LDA run on O6Pb2TaTi in P4/mmm (remark: doubtful) finished: highest spin moment of any atom = 0.000 Bohr magnetons
PBEsol run on HfSe2 in Fm-3m (remark: doubtful: it includes the strain energy of another functional's geometry) finished: heat of formation = -0.98 eV/atom
SCAN run on Ir2Pd in I4/mmm, +0.8% biaxial strain in the (001) plane finished: cell volume per atom = 14.1 Å3/atom
rigid-ion Morse (force field) run on Li2O in Fm-3m, -1.6% biaxial strain in the (111) plane finished: strain energy = 3.241 meV per atom, mean in-plane stress (negative in compression) = -4.038 GPa
r2SCAN run on rocksalt NZr finished: stiffness matrix element C44 = 128.1 GPa; vs experimental value: C44 138 GPa (rock salt)
PBE run on AsNPbV in P3m1 finished: net magnetic moment μ = 0.27 μB per atom
PBEsol run on InBr in Cmcm finished: theoretical bandgap = 0.94 eV; vs experimental value: band gap 2.13 eV (single crystal, 2 K, wavelength-modulated absorption)
PBE run on BaSi in Cmcm, +3% biaxial strain in the (001) plane finished: cell volume per atom = 33.4 Å3/atom; vs experimental value: unstrained BaSi (Cmcm): volume 30.97 Å³/atom (diffraction)
PBEsol run on CdMnSe2 in Cm, -0.8% biaxial strain in the (010) plane finished: average electron effective mass = 0.17 m₀
PBEsol run on ZrTi2N3 in P-3m1, at 7.5 GPa finished: density of electronic states g(E) within roughly 0.2 eV on either side of the Fermi level = 0.342 states/eV per atom
PBEsol run on CdMgO4Zn2 in P3m1, +1.5% uniaxial strain along [11-20] finished: average lateral strain = -0.549 %
PBEsol run on ISe8V2 in I422, +1.5% uniaxial strain along [110], other dimensions held (remark: doubtful: the gap is so narrow that the bands may be crossed or inverted) finished: theoretical lowest direct bandgap = 0.124 eV
PBE run on NNb in P63mc finished: density of electronic states g(E) within roughly 0.2 eV on either side of the Fermi level = 0.292 states/eV per atom, mean carrier speed at the Fermi energy = 3.255 10⁵ m/s
GW (G0W0@LDA) run on HfSSe in P3m1, +3% shear strain between [0001] and [1-100] finished: theoretical bandgap = 1.08 eV
r2SCAN run on AlBN2 in P3m1, +1.5% biaxial strain in the (0001) plane finished: cell volume per atom = 8.4 Å3/atom
GW (G0W0@PBE) run on BaF3Na in Pm-3m finished: theoretical lowest direct bandgap = 9.427 eV